{"compound": "tetragonal TaNO", "space_group": "No. 109", "experiment": "TaNO (P21/c): band gap = 2.37 eV (powder, optical)", "method": "optB88-vdW", "theoretical energy gap [eV]": 1.52}
{"compound": "orthorhombic RuPtO4", "space_group": "No. 65", "method": "r2SCAN meta-GGA", "net magnetic moment μ [μB per atom]": 0.20}
{"compound": "rhombohedral AgCN", "space_group": "No. 160", "method": "r²SCAN+D3(BJ)", "remark": "doubtful: it relaxed to a cell whose proportions differ from the given one's by over 8%", "volume per atom [Å3/atom]": 17.0}
{"compound": "cubic LaYGaZn", "space_group": "No. 216", "method": "DFT (PBEsol)", "electrical resistivity at 300 K [μΩ cm]": 71.0}
{"compound": "orthorhombic Zr4CN", "space_group": "No. 65", "method": "DFT (PBEsol)", "remark": "without LO-TO splitting", "ω_max(Γ) [1/cm]": 596}
{"compound": "SnGe3", "space_group": "R3m", "system": "+1.5% biaxial strain in the (0001) plane", "method": "HSE06 hybrid DFT", "theoretical energy gap [eV]": 0.00}
{"compound": "triclinic In4GaAlP2As4", "space_group": "No. 1", "method": "HSE06 hybrid DFT", "formation energy from the elements [eV atom⁻¹]": -0.40}
{"compound": "Pb6S3SeTe2", "space_group": "C2/m", "system": "+1.8% shear strain between [010] and [100]", "method": "PET-OMat-S (machine-learned potential)", "lowest optical-branch frequency at the BZ center (negative for an imaginary mode) [1/cm]": -25.78}
{"compound": "monoclinic In3Al2GaSb6", "space_group": "No. 12", "method": "DFT (PBEsol)", "volumetric mass density [g/cc]": 6.570, "average nearest-neighbor distance [Å]": 2.881, "lattice constant a [Å]": 7.049, "b lattice parameter [Å]": 12.17, "length of lattice vector c [Å]": 7.440, "cell angle beta (conventional cell) [degrees]": 108.3}
{"compound": "trigonal HgSe", "space_group": "No. 154", "system": "-1.5% uniaxial strain along [1-100]", "method": "DFT-LDA", "E_strained − E_unstrained [meV atom⁻¹]": 0.834, "uniaxial normal stress (compression negative) [GPa]": -0.628}
{"compound": "ZrCuAg", "space_group": "I4mm", "system": "on the lattice of ZrPdAg", "method": "mBEEF", "theoretical energy gap [eV]": 0.00}
{"compound": "tetragonal PdFeOTe", "space_group": "No. 129", "system": "at 3 GPa", "method": "DFT (PBEsol)", "volume per atom [Å3/atom]": 15.1}